Computed values

Q: What does HSE06@PBE give for a 2D sheet of In2SeS (#160) (2 layers)?
A: The computed band gap is 1.80 eV.

Task: estimate the HSE06@PBE result for a (110)-oriented surface of cristobalite-like GeSe2 (#122) (6.1 Å film).
Answer: computed band gap 1.96 eV
When bulk GeSe2 (amorphous, glass) is measured, the optical gap is 2.24 eV (approximate).

Q: What does DFT (PBEsol) give for ZnF2 (#225)?
A: The computed band gap is 3.36 eV.
Experimentally, ZnF2 (P42/mnm) has a band gap of 7.0 eV.

Task: estimate the hybrid DFT (HSE06) result for a (001)-oriented surface of monoclinic ZrO2 (10.6 Å film) (remark: doubtful: the cells may differ in a second way, such as a distortion that only some of them made, so their differences needn't come from the stated change).
Answer: computed band gap 5.47 eV
In the lab, bulk ZrO2 (P21/c) shows a band gap of 5.5 eV.

Q: What does HSE06@PBE give for a 2D sheet of 4H-SnS2 (1 layer)?
A: The computed band gap is 2.38 eV.
In the lab, bulk SnS2 (4-layer polytype, P63mc) shows a band gap of 2.22 eV (optical absorption).

Task: estimate the DFT-LDA result for PbSeO3 (P21/m).
Answer: computed band gap 2.88 eV
In experiments on PbSeO3 (P21/m), the band gap is 3.17 eV.

Task: estimate the HSE06@PBE result for 2H-MoTe2 (P63/mmc).
Answer: computed band gap 1.13 eV
Measurements on it find a band gap of 1.0 eV (single crystal, resistivity versus temperature).

Q: What does DFT-LDA give for Ta2ScYO8 (#3)?
A: The computed band gap is 4.00 eV.

Q: What does PBE+D3 give for the (100) surface of Cd2HgF6 (Immm) (5.8 Å film)?
A: The computed band gap is 2.28 eV.

Task: estimate the r2SCAN+D3(BJ) result for Bi2Sb2SeTe5 (Pm).
Answer: computed band gap 0.53 eV

Q: What does HSE03 give for the (11-20) surface of Hg2SeTe (R3m) (6.9 Å film)?
A: The computed band gap is 1.17 eV.

Q: What does DFT (PBEsol) give for a (11-20)-oriented surface of ZnMgO2 (#166) (6.1 Å film)?
A: The computed band gap is 0.91 eV.
In the lab, ZnMgO2 (alloy, P63mc) shows a band gap of 4.5 eV (film).

Task: estimate the DFT (PBEsol) result for a (001)-oriented surface of CoP (#62) (8.2 Å film).
Answer: computed band gap 0.00 eV

Q: What does DFT (PBEsol) give for a (001)-oriented surface of TiHf3O8 (#71) (10.0 Å film)?
A: The computed band gap is 1.59 eV.

Task: estimate the DFT (PBEsol) result for a (010)-oriented surface of TaTiSiGe (#8) (5.3 Å film).
Answer: computed band gap 0.00 eV

Task: estimate the HSE06@PBE result for MoSSe (P63mc).
Answer: computed band gap 1.12 eV
Experimentally, MoSSe (P3m1) has a band gap of 1.96 eV (film, 1 layer, 13 K, scanning tunnelling spectroscopy).